Computed values

Compound  Symmetry  System  Theory  Computed band gap [eV]  experiment
rhombohedral ordered Zr0.5Ti0.5As  R-3m, No. 166  -  OFR2  0.00  -
orthorhombic CaLaNiCu  Amm2, No. 38  -  HSE12s  0.00  -
pyrite-type SiO2  Pa-3, No. 205  -  MS1  5.12  SiO2 (quartz, P3121): band gap = 9.0 eV (approximate)
tetragonal ZrTiNi2Ge4  P4mm, No. 99  at 5 GPa  DFT-HSE06  0.00  -
rock salt ZnO  -  +0.5% uniaxial strain along [001]  r2SCAN50  6.62  unstrained ZnO (phase not stated): band gap = 3.2 eV (near room temperature)
tetragonal YPdAuAg  I-4m2, No. 119  -  rev-vdW-DF2  0.00  -
tetragonal Ta3Mo5  P4mm, No. 99  -  DFT-r2SCAN  0.00  -
La2Pd3NiAl2  P3m1  -  PBEsol+DMFT  0.00  -
NaIn2BiI6  R3  -  DFT-HSE06  2.57  -
rhombohedral Hf2TiC2  R-3m, No. 166  -  PBEsol+DMFT  0.00  -
orthorhombic Ca2VO3  Immm, No. 71  +1.6% uniaxial strain along [010]  DFT-r2SCAN  2.12  -
tetragonal NaLiIn2Te4  I-4, No. 82  -  r2SCAN+D3(BJ)  1.88  -
rhombohedral Bi2ScAlO6  R3, No. 146  +1.5% biaxial strain in the (0001) plane  N12  3.05  -
tetragonal Zr8HfTiGa2  I4/mmm, No. 139  -  DFT-HSE06  0.00  -
cubic TiNbMn4  F-43m, No. 216  -  DFT (LDA)  0.00  -
rhombohedral In5N4P  R3m, No. 160  at 5 GPa  DFT-HSE06  0.00  -
ZrWO4  Cmmm  -  DFT-PBEsol  0.00  -
monoclinic InB3N4  Cm, No. 8  -0.5% biaxial strain in the (001) plane  revTPSS  0.52  -
LaFBr2  P63/mmc  -1.5% uniaxial strain along [11-20]  HSE06+D3  5.11  -
orthorhombic Cu3Al5  Fmm2, No. 42  -  rVV10  0.00  -
luzonite-type In0.25Ga0.75N  -  -  CAM-B3LYP  5.04  In0.25Ga0.75N (alloy, wurtzite, P63mc): band gap = 2.71 eV (film, spectroscopic ellipsometry)
InAl3As4  Pmm2  -  HISS  2.24  -
rhombohedral Na2PbSnCl6  R3, No. 146  -3% uniaxial strain along [0001]  DFT-r2SCAN  3.84  -
Ag2HgSnS4  I-42m  -  DFT-HSE06  1.04  Ag2HgSnS4 (wurtzite-stannite, Pmn21): band gap = 1.32 eV